DFT results

ordered Sn0.5625Si0.4375 in No. 8
functional: PET-OMat-S+D3(BJ) (machine-learned potential)
K0: 52 GPa

TiO2 in Pnma, (010) surface, 7.5 Å film
functional: Buckingham (force field)
specific surface energy: 0.89 J m⁻²
experiment: TiO2 (rutile, P42/mnm): mean surface energy 2.2 J/m² (anhydrous surface)

CdI2-type PtO2, nanosheet, 3 layers
functional: r²SCAN
me*: 0.97 m₀

TaNbC2 in P-3m1, (10-10) surface, 10.8 Å film
functional: GGA-PBEsol
density of electronic states g(E) within roughly 0.2 eV on either side of the Fermi level: 0.449 states/eV per atom

Sc3HfZr2FeTe2 in No. 6
functional: GGA-PBE
remark: doubtful
atomic volume: 21.4 Å^3/atom

ordered Ga0.5Al0.5As0.75P0.25 in No. 42
functional: GGA-PBE
average distance from P to its 4 nearest neighbors: 2.402 Å

ZrAs2 in No. 62
functional: PET-OMat-S (machine-learned potential)
atomic volume: 19.3 Å^3/atom
experiment: volume 18.87 Å³/atom (diffraction)

wurtzite InN in P63mc, (11-20) surface, 7.2 Å film
functional: PW91
conduction band minimum below the vacuum level: 4.90 eV
experiment: InN (P63mc): electron affinity 5.8 eV (approximate)

ordered Hf0.5Zr0.5GeO4 in No. 82, neutral Ge vacancy (V_Ge) (site 2 of 2), 24-atom cell
functional: GGA-PBE
mean radial shift ⟨Δr⟩ of the defect's first neighbours (negative if inward): 0.179 Å
maximum host-atom displacement: 0.193 Å

WC-type NbN (11-20) surface, 8.9 Å film
functional: revPBE
work function Φ: 3.52 eV
experiment: NbN (phase not stated): work function 3.92 eV

InGaAlP3 (010) surface in No. 8, 6.0 Å film
functional: GGA-PBE
conduction band minimum below the vacuum level: 4.79 eV

Ag (001) surface, 10.4 Å film
functional: LDA
remark: doubtful: it includes the strain energy of another functional's geometry
specific surface energy: 1.23 J m⁻²
experiment: Ag (Fm-3m): mean surface energy 1.14 J/m²

HfPt2S5Te in No. 8
functional: PBE+D3(BJ)
atomic volume: 20.6 Å^3/atom

rhombohedral Al4C3 in No. 166, N atom occupying a C lattice site (N_C) (5-fold site), under +1.5% of biaxial strain in the (0001) plane, 1 in 12
functional: SevenNet-0 (machine-learned potential)
ΔE_sub: -3.16 eV

AgInTe2 (11-20) surface in No. 160, 7.0 Å film
functional: LDA
calculated Eg^dir: 0.459 eV
experiment: bulk AgInTe2 (I-42d): smallest direct gap 1.12 eV (300 K, absorption)

Pb3SSeTe in I4mm, (100) surface, 4.4 Å film
functional: GGA-PBEsol
conduction band minimum below the vacuum level: 3.56 eV

SnSSe in P-3m1, sheet, 3 layers
functional: PBE0@PBE
calculated VBM–CBM gap: 2.22 eV
experiment: SnSSe (alloy, P-3m1): band gap 1.59 eV (nanostructure, diffuse reflectance)

α-LiBO2 (010) surface, 6.6 Å film
functional: GGA-PBEsol
conduction band minimum below the vacuum level: 1.11 eV

HfSeTe in No. 10
functional: LAK
remark: doubtful: it includes the strain energy of another functional's geometry
formation enthalpy: -1.11 eV atom⁻¹

Al2NP (11-20) surface in No. 156, 3.5 Å film
functional: GGA-PBE
E_vac − E_VBM: 5.73 eV

ordered WS1.5Se0.5 in No. 164, neutral W vacancy (V_W) (next to 3 S and 3 Se), 36-atom cell
functional: r²SCAN+D3(BJ)
mean radial shift ⟨Δr⟩ of the defect's first neighbours (negative if inward): -0.008 Å
maximum host-atom displacement: 0.124 Å

ordered BaZr0.5Ti0.5O3 in No. 225
functional: SevenNet-l3i5+D3(BJ) (machine-learned potential)
formation enthalpy: -3.25 eV atom⁻¹

Co2Al3 (100) surface in No. 12, 3.7 Å film
functional: GGA-PBEsol
calculated VBM–CBM gap: 0.00 eV

K4PtNiH4 (110) surface in No. 123, 5.7 Å film
functional: GGA-PBE
conduction band minimum below the vacuum level: 1.81 eV

ordered In0.5Al0.25Ga0.25Te in No. 156
functional: rSCAN
me*: 0.29 m₀

InGa2AlSb4 in P3m1
functional: GGA-PBEsol
remark: without LO-TO splitting
top zone-centre optical mode: 312 cm^-1

M'-YTaO4 in P2/c, (010) surface, 5.4 Å film
functional: vdW-DF2
E_vac − E_VBM: 7.82 eV

TiSnS3Te in No. 156, under -0.5% of biaxial strain in the (0001) plane (on the ordered crystal's own axes)
functional: PBE+D3(BJ)
density of electronic states g(E) within roughly 0.4 eV on either side of the Fermi level: 0.217 states/eV per atom

GeTe in No. 8, In atom occupying a Ge lattice site (In_Ge), under -1.5% of biaxial strain in the (11-20) plane, 1 in 16
functional: GGA-PBEsol
lattice parameter a: 7.102 Å
b-axis lattice constant: 4.194 Å
lattice parameter c: 4.178 Å
mean distance between the dopant and its 6 nearest neighbours: 3.009 Å
relative variation of the volume per atom: 0.367 %

TaNbGa6 in C2/m
functional: GGA-PBE
lattice parameter a: 9.580 Å
b-axis lattice constant: 3.833 Å
lattice parameter c: 7.666 Å

In5GaPSb4As in No. 8
functional: SevenNet-l3i5 (machine-learned potential)
formation enthalpy: -0.16 eV atom⁻¹

hydrophilite (CaCl2), S atom occupying a Cl lattice site (S_Cl), 25% S
functional: LDA
net magnetic moment of the simulation cell (spin only): 1 μ_B
maximum local spin moment: 0.629 μ_B